Simulation summary

Task: estimate the GGA-PBEsol result for Sn3Zr2TiO9 [Amm2, orthorhombic].
Answer: formation energy from the elements -2.44 eV/atom

Task: estimate the GGA-PBE result for GeSi2O6 [C2, monoclinic] (+1.2% uniaxial strain along [100]).
Answer: maximum first-shell Si–neighbour separation r_max 1.637 Å and average Poisson strain -0.216 %

When unstrained NbSe2 (P-6m2) is measured, the volume is 21.56 Å³/atom (diffraction).
Q: What does optB88-vdW give for 1T-NbSe2 (-1.5% biaxial strain in the (0001) plane)?
A: The mean atomic volume is 22.1 Å³ per atom.

Task: estimate the vdW-DF result for MgSn2ZnO4 [Pm, monoclinic].
Answer: electron effective mass m* 0.45 m_0

Task: estimate the PET-OMAD-S+D3(BJ) (machine-learned potential) result for Ga3AlP3Sb [P3m1] (-3% biaxial strain in the (10-10) plane).
Answer: mean atomic volume 20.7 Å³ per atom

Q: What does PBE+U give for Li2MnVO5 [P4/nmm]?
A: The formation energy from the elements is -2.20 eV/atom.

Q: What does PET-OMat-S (machine-learned potential) give for Hf3VAlSi3 [Pm, monoclinic] (+2.4% uniaxial strain along [010])?
A: The mean atomic volume is 16.8 Å³ per atom.

Task: estimate the BLYP result for PbMnAs2 [R3m, rhombohedral] (at 4 GPa).
Answer: calculated band-gap energy 0.00 eV

Task: estimate the LDA result for Sn4Si4C5Ge3 [Pm, monoclinic] (-0.75% biaxial strain in the (100) plane).
Answer: calculated band-gap energy 0.00 eV

Task: estimate the GGA-PBEsol result for cubic CsPbF3.
Answer: mh* (harmonic average over directions) 0.324 m_0

Task: estimate the WC result for CuAu-ordered AlGaAs2 [P-4m2] (remark: doubtful: it includes the strain energy of another functional's geometry).
Answer: ΔE (vs. Pmn21 phase) -7.24 meV per atom

Q: What does MACE-MPA-0 (machine-learned potential) give for TiNiAl2 [I4/mmm] (remark: without LO-TO splitting)?
A: The top zone-centre optical mode is 333 cm^-1.

Q: What does GGA-PBE give for Mg3CdZn2Te6 [P3m1, trigonal]?
A: The ΘD (elastic) is 186.8 K.

Q: What does GGA-PBE give for YSc2In3N6 [C2/m, monoclinic]?
A: The calculated band-gap energy is 0.29 eV.

Q: What does LDA give for CoZrH3 [Cmcm, orthorhombic] (no spin)?
A: The average DOS within approximately ±0.2 eV of the Fermi level is 0.504 states/eV per atom.

Q: What does PBE+D3(BJ) give for VHfSSe3 [P3m1, trigonal] (+2% uniaxial strain along [11-20], other dimensions held)?
A: The total magnetic moment per atom is 0.17 μ_B/atom.

Q: What does GGA-PBE give for InAlAsSb [Pmm2] (+1.5% biaxial strain in the (100) plane)?
A: The frequency of the lowest Γ-point optical mode (negative values denote imaginary frequencies) is 58.99 cm^-1.

Experiment gives unstrained Ga0.5In0.5As (alloy, F-43m) a band gap of 0.75 eV.
Task: estimate the GGA-PBEsol result for InGaAs2 [R3m, rhombohedral] (on the lattice of InGaP2).
Answer: calculated band-gap energy 0.22 eV

Q: What does PET-OMat-S (machine-learned potential) give for PdNi3Si4 [Pm, monoclinic] (+2% biaxial strain in the (100) plane)?
A: The mean atomic volume is 13.1 Å³ per atom.

Task: estimate the HSE06@PBE result for Cd5HgS3Se3 [Cm, monoclinic] (+3% biaxial strain in the (001) plane, other dimensions held).
Answer: calculated minimum direct band gap 1.231 eV

Experiment gives CaFeSi2O6 (C2/c) a = 9.851, b = 9.021, c = 5.252 Å (powder XRD, on the paper's own axes). Experiment gives unstrained CaFeSi2O6 (hedenbergite (diopside type), C2/c) a density of 3.632 g/cm³ (298 K, X-ray diffraction).
Task: estimate the r²SCAN result for CaFeSi2O6 [C2/c, monoclinic] (-1.5% uniaxial strain along [001]).
Answer: lattice constant a 9.876 Å, length of lattice vector b 9.024 Å, c-axis lattice parameter 5.125 Å, mass density 3.706 g/cm³, nearest-neighbor distance averaged over all atoms 1.734 Å and shortest center-to-vertex distance in the Si coordination polyhedron 1.591 Å

Q: What does MACE-MPA-0+D3(BJ) (machine-learned potential) give for ScCu2GaO4 [P-3m1, trigonal] (at 12 GPa)?
A: The mean atomic volume is 11.1 Å³ per atom.

Task: estimate the GGA-PBE result for a 2D sheet of WSe2.
Answer: CBM depth below vacuum 3.41 eV

Q: What does MACE-MPA-0 (machine-learned potential) give for Ni2SSe [P4mm, tetragonal] (remark: doubtful: it includes the strain energy of another functional's geometry)?
A: The formation energy from the elements is -0.25 eV/atom.